Computed values

1. Fe$_2$CoNi$_2$ in Imm2, No. 44: MACE-MPA-0 (machine-learned potential) Voigt–Reuss–Hill shear modulus 75.73 GPa, Hill-averaged Young's modulus 198.4 GPa, ω$_{max}$(Γ) of the simulation cell 235.4 cm-1, polycrystalline Poisson's ratio ν (Hill average) 0.310, isotropic aggregate V$_P$ 5.711 km/s, shear sound speed (polycrystalline) 2.998 km/s
2. KAuO$_2$ in P2$_1$/c, No. 14: SevenNet-l3i5+D3(BJ) (machine-learned potential) Voigt–Reuss–Hill shear modulus 21.39 GPa, Hill-averaged Young's modulus 57.14 GPa, ω$_{max}$(Γ) of the simulation cell 528.8 cm-1, polycrystalline Poisson's ratio ν (Hill average) 0.336, isotropic aggregate V$_P$ 3.544 km/s, shear sound speed (polycrystalline) 1.762 km/s
3. TiSn$_3$S$_4$TeSe$_3$ in Cm, No. 8: PET-OMAD-S (machine-learned potential) Voigt–Reuss–Hill shear modulus 20.18 GPa, Hill-averaged Young's modulus 51.18 GPa, ω$_{max}$(Γ) of the simulation cell 315.6 cm-1, mixing energy relative to TiSn$_3$S$_4$Te$_4$ and TiSn$_3$S$_4$Se$_4$ in the C2/m structure -0.395 meV atom⁻¹, polycrystalline Poisson's ratio ν (Hill average) 0.268, isotropic aggregate V$_P$ 3.539 km/s
4. Sc3InN4 in Pm-3m: PET-OMAD-S (machine-learned potential) Voigt–Reuss–Hill shear modulus 136.8 GPa, Hill-averaged Young's modulus 333.6 GPa, mixing energy relative to InN and ScN in the Fm$\bar{3}$m structure 66.62 meV atom⁻¹, polycrystalline Poisson's ratio ν (Hill average) 0.219, isotropic aggregate V$_P$ 8.314 km/s, shear sound speed (polycrystalline) 4.987 km/s
5. Cd$_6$S$_3$Te$_2$Se in P31m, No. 157: PET-OMat-S+D3(BJ) (machine-learned potential) Voigt–Reuss–Hill shear modulus 11.85 GPa, Hill-averaged Young's modulus 32.90 GPa, ω$_{max}$(Γ) of the simulation cell 261.5 cm-1, mixing energy relative to Cd$_2$SSe and Cd$_2$STe in the P3m1 structure -0.938 meV atom⁻¹, polycrystalline Poisson's ratio ν (Hill average) 0.388, isotropic aggregate V$_P$ 3.489 km/s
6. Ga5As4Sb in R3m: MACE-MPA-0 (machine-learned potential) Voigt–Reuss–Hill shear modulus 28.36 GPa, Hill-averaged Young's modulus 72.80 GPa, elastic stiffness c11 100.2 GPa, elastic stiffness c12 35.76 GPa, elastic stiffness c13 29.61 GPa, elastic stiffness c33 114.1 GPa
7. Cu3Al4 in C2/m: EAM (force field) (remark: doubtful: it relaxed to a cell whose proportions differ from the given one's by over 8%) Voigt–Reuss–Hill shear modulus 63.90 GPa, Hill-averaged Young's modulus 168.9 GPa
8. TaVN$_2$ in P$\bar{6}$m2, No. 187: DFT (PBE) Voigt–Reuss–Hill shear modulus 236.7 GPa, Hill-averaged Young's modulus 571.0 GPa, elastic stiffness c11 604.3 GPa, elastic stiffness c12 182.2 GPa, elastic stiffness c13 131.5 GPa, elastic stiffness c33 832.3 GPa
9. Nb$_2$AsN in Pc, No. 7: PET-MAD-S 1.6 (machine-learned potential) Voigt–Reuss–Hill shear modulus 83.77 GPa, Hill-averaged Young's modulus 209.7 GPa, ω$_{max}$(Γ) of the simulation cell 657.8 cm-1, mixing energy relative to NbN and NbAs in the I41md structure 422.3 meV atom⁻¹, polycrystalline Poisson's ratio ν (Hill average) 0.251, isotropic aggregate V$_P$ 5.825 km/s
10. IrAuIn$_4$ in R$\bar{3}$m, No. 166: PET-MAD-S 1.6 (machine-learned potential) Voigt–Reuss–Hill shear modulus 21.43 GPa, Hill-averaged Young's modulus 59.37 GPa, elastic stiffness c11 117.2 GPa, elastic stiffness c12 71.34 GPa, elastic stiffness c13 70.48 GPa, elastic stiffness c33 118.2 GPa
11. In$_3$PAsSb in P3m1, No. 156: MACE-MPA-0 (machine-learned potential) Voigt–Reuss–Hill shear modulus 18.85 GPa, Hill-averaged Young's modulus 50.15 GPa, elastic stiffness c11 80.51 GPa, elastic stiffness c12 36.33 GPa, elastic stiffness c13 31.37 GPa, elastic stiffness c33 84.83 GPa
12. CsLiCl$_2$ in P4/nmm, No. 129: r2SCAN meta-GGA Voigt–Reuss–Hill shear modulus 8.23 GPa, Hill-averaged Young's modulus 21.78 GPa, elastic stiffness c11 34.05 GPa, elastic stiffness c12 27.84 GPa, elastic stiffness c13 5.90 GPa, elastic stiffness c33 39.89 GPa
13. Hf$_3$Zr in Pmm2, No. 25: PET-OMAD-S (machine-learned potential) Voigt–Reuss–Hill shear modulus 41.99 GPa, Hill-averaged Young's modulus 109.8 GPa
14. SnSiO$_4$ in C2, No. 5: MACE-MPA-0 (machine-learned potential) Voigt–Reuss–Hill shear modulus 15.85 GPa, Hill-averaged Young's modulus 38.10 GPa, polycrystalline Poisson's ratio ν (Hill average) 0.202, isotropic aggregate V$_P$ 3.775 km/s, shear sound speed (polycrystalline) 2.308 km/s, Debye temperature derived from elastic moduli 281.4 K
15. MnFeGe$_4$ in I422, No. 97: PET-OMat-S (machine-learned potential) Voigt–Reuss–Hill shear modulus 69.82 GPa, Hill-averaged Young's modulus 171.5 GPa, elastic stiffness c11 217.1 GPa, elastic stiffness c12 34.26 GPa, elastic stiffness c13 51.66 GPa, elastic stiffness c33 239.9 GPa
16. Cd3HgZn2Te6 in P1: Stillinger-Weber (force field) Voigt–Reuss–Hill shear modulus 19.16 GPa, Hill-averaged Young's modulus 50.45 GPa, ω$_{max}$(Γ) of the simulation cell 260.2 cm-1, mixing energy relative to Cd$_2$ZnTe$_3$ and Hg$_2$ZnTe$_3$ in the Cc structure -0.052 meV atom⁻¹, polycrystalline Poisson's ratio ν (Hill average) 0.317, isotropic aggregate V$_P$ 3.392 km/s
17. MgZn$_3$Si$_4$N$_8$ in P1, No. 1: PET-MAD-S 1.6 (machine-learned potential) Voigt–Reuss–Hill shear modulus 119.2 GPa, Hill-averaged Young's modulus 296.8 GPa, ω$_{max}$(Γ) of the simulation cell 933.4 cm-1, mixing energy relative to ZnSiN$_2$ and MgSiN$_2$ in the Pna21 structure -1.357 meV atom⁻¹, polycrystalline Poisson's ratio ν (Hill average) 0.244, isotropic aggregate V$_P$ 8.895 km/s
18. Pt3Pd3GeSi2 in Amm2: PET-MAD-S 1.6 (machine-learned potential) Voigt–Reuss–Hill shear modulus 32.65 GPa, Hill-averaged Young's modulus 90.28 GPa, polycrystalline Poisson's ratio ν (Hill average) 0.382
19. TiN: SevenNet-l3i5 (machine-learned potential) Voigt–Reuss–Hill shear modulus 140.2 GPa, Hill-averaged Young's modulus 362.3 GPa, elastic stiffness c11 509.5 GPa, elastic stiffness c12 180.5 GPa, elastic stiffness c44 126.0 GPa, polycrystalline Poisson's ratio ν (Hill average) 0.292 [measured: shear modulus = 192 GPa (cubic), Young's modulus = 440 GPa, C11 = 625 GPa (cubic), C12 = 165 GPa (cubic), C44 = 163 GPa (cubic), Poisson's ratio = 0.25]
20. Li$_4$Al$_3$GaO$_8$ in P1, No. 1: SevenNet-l3i5 (machine-learned potential) Voigt–Reuss–Hill shear modulus 52.56 GPa, Hill-averaged Young's modulus 131.8 GPa, ω$_{max}$(Γ) of the simulation cell 777.2 cm-1, mixing energy relative to LiGaO$_2$ and LiAlO$_2$ in the Pna21 structure 2.481 meV atom⁻¹, polycrystalline Poisson's ratio ν (Hill average) 0.254, isotropic aggregate V$_P$ 7.301 km/s
21. CdZnO2 in P3m1: MACE-MPA-0 (machine-learned potential) Voigt–Reuss–Hill shear modulus 26.45 GPa, Hill-averaged Young's modulus 73.26 GPa, elastic stiffness c11 138.7 GPa, elastic stiffness c12 83.03 GPa, elastic stiffness c13 83.84 GPa, elastic stiffness c33 181.1 GPa
22. MgSiN$_2$ in R3m, No. 160: PBE+D3(BJ) Voigt–Reuss–Hill shear modulus 82.16 GPa, Hill-averaged Young's modulus 210.4 GPa, elastic stiffness c11 310.5 GPa, elastic stiffness c12 104.2 GPa, elastic stiffness c13 61.18 GPa, elastic stiffness c33 363.4 GPa [measured: MgSiN2 (Pna21): shear modulus = 113 GPa (powder), Young's modulus = 281 GPa (ceramic)]
23. Ni2InSb in Pmn21: PET-OMat-S (machine-learned potential) (remark: doubtful: it relaxed to a cell whose proportions differ from the given one's by over 8%) Voigt–Reuss–Hill shear modulus 29.04 GPa, Hill-averaged Young's modulus 78.44 GPa, polycrystalline Poisson's ratio ν (Hill average) 0.351, isotropic aggregate V$_P$ 3.815 km/s, shear sound speed (polycrystalline) 1.830 km/s, Debye temperature derived from elastic moduli 238.5 K
24. Ge$_7$C in P3m1, No. 156: PET-OMat-S (machine-learned potential) Voigt–Reuss–Hill shear modulus 43.85 GPa, Hill-averaged Young's modulus 107.8 GPa, elastic stiffness c11 121.4 GPa, elastic stiffness c12 45.47 GPa, elastic stiffness c13 24.09 GPa, elastic stiffness c33 167.0 GPa
25. Ru$_2$CoNi in Pmmm, No. 47: MACE-MPA-0 (machine-learned potential) Voigt–Reuss–Hill shear modulus 132.1 GPa, Hill-averaged Young's modulus 339.5 GPa, polycrystalline Poisson's ratio ν (Hill average) 0.286, isotropic aggregate V$_P$ 6.420 km/s, shear sound speed (polycrystalline) 3.517 km/s, Debye temperature derived from elastic moduli 503.9 K
26. SnGeSi$_2$O$_8$ in P1, No. 1: SevenNet-l3i5 (machine-learned potential) Voigt–Reuss–Hill shear modulus 21.53 GPa, Hill-averaged Young's modulus 40.96 GPa, ω$_{max}$(Γ) of the simulation cell 1125 cm-1, mixing energy relative to SnSiO$_4$ and GeSiO$_4$ in the P21 structure -0.682 meV atom⁻¹
27. As$_3$PNb$_4$O$_{16}$ in P1, No. 1: SevenNet-0 (machine-learned potential) Voigt–Reuss–Hill shear modulus 28.74 GPa, Hill-averaged Young's modulus 73.57 GPa, ω$_{max}$(Γ) of the simulation cell 889.6 cm-1, mixing energy relative to AsNbO$_4$ and PNbO$_4$ in the Pna21 structure 0.656 meV atom⁻¹, polycrystalline Poisson's ratio ν (Hill average) 0.280, isotropic aggregate V$_P$ 4.658 km/s
28. Zn6SeS2Te3 in P31m: PET-MAD-S 1.6 (machine-learned potential) Voigt–Reuss–Hill shear modulus 26.82 GPa, Hill-averaged Young's modulus 69.44 GPa, ω$_{max}$(Γ) of the simulation cell 295.6 cm-1, mixing energy relative to Zn$_2$SeTe and Zn$_2$STe in the P3m1 structure -0.987 meV atom⁻¹
29. Li$_4$Cd$_2$SiGeO$_8$ in Pm, No. 6: DFT (PBEsol) Voigt–Reuss–Hill shear modulus 37.47 GPa, Hill-averaged Young's modulus 97.72 GPa, ω$_{max}$(Γ) of the simulation cell 882.3 cm-1, mixing energy relative to Li$_2$CdGeO$_4$ and Li$_2$CdSiO$_4$ in the Pmn21 structure 1.388 meV atom⁻¹
30. CuAu-ordered Ga2SbAs in P-4m2: MACE-MPA-0 (machine-learned potential) Voigt–Reuss–Hill shear modulus 27.45 GPa, Hill-averaged Young's modulus 69.79 GPa, mixing energy relative to GaSb and GaAs in the F$\bar{4}$3m structure 24.44 meV atom⁻¹, polycrystalline Poisson's ratio ν (Hill average) 0.271, isotropic aggregate V$_P$ 4.093 km/s, shear sound speed (polycrystalline) 2.293 km/s
31. Hf$_2$Ge$_3$SiN$_8$ in Pm, No. 6: PET-MAD-S 1.6 (machine-learned potential) Voigt–Reuss–Hill shear modulus 30.74 GPa, Hill-averaged Young's modulus 86.28 GPa, ω$_{max}$(Γ) of the simulation cell 943.4 cm-1, polycrystalline Poisson's ratio ν (Hill average) 0.403, isotropic aggregate V$_P$ 5.476 km/s, shear sound speed (polycrystalline) 2.204 km/s
32. InGa$_5$P$_3$Sb$_3$ in Cm, No. 8: SevenNet-l3i5 (machine-learned potential) Voigt–Reuss–Hill shear modulus 27.71 GPa, Hill-averaged Young's modulus 70.56 GPa, ω$_{max}$(Γ) of the simulation cell 335.5 cm-1